Simulation summary

- CuMgInTe3 [C2221], (310) surface, against: Si: HSE06, as a correction to r²SCAN+rVV10 E_vac − E_VBM (HSE06) 5.44 eV, EA (HSE06) 3.94 eV
- cubic antiperovskite La₃AlN: DFT (PBEsol) bulk modulus K 72 GPa
- alpha-PdSn₂: r2SCAN meta-GGA enthalpy of formation -0.3 eV per atom; vs lab value: formation enthalpy = -150 kJ/mol (at 300 K, by direct drop calorimetry)
- NdCu₃Fe₄O₁₂ [Im3̄]: r²SCAN+U volume 10 Å³/atom; vs lab value: volume = 10.06 Å³/atom (100 K, diffraction)
- Ba2GaAl [Cmcm]: r2SCAN meta-GGA enthalpy of formation -0.3 eV per atom
- Ti12SnSb3 [Pmmm], (100) surface: r2SCAN meta-GGA surface energy 1.7 J/m²
- MgAl₂SiN₄ [I4̄2m]: r²SCAN+rVV10 shear modulus of elasticity 120 GPa, Young's modulus 300 GPa
- La3FeO6 [Cmc21]: r²SCAN+U shear modulus of elasticity 47 GPa, Young's modulus 125 GPa
- Sc₅Ir₃ [P6₃/mcm], neutral iridium vacancy (VIr): r2SCAN meta-GGA M_tot(with vacancy) − M_tot(pristine) 0.13 μB
- LaSiO₃F [P6̄2c], (101̄0) facet: r2SCAN meta-GGA E_vac − E_VBM 6.2 eV
- Zn₃In₂F₈ [R3̄m]: r2SCAN meta-GGA density 4.15 g/cc, formation energy ΔEcp relative to the most competing phases 47 meV/atom, cohesion energy 3.57 eV per atom
- cubic PbHfO3 [Pm-3m], (100) surface: r2SCAN meta-GGA E_vac − E_VBM 5.5 eV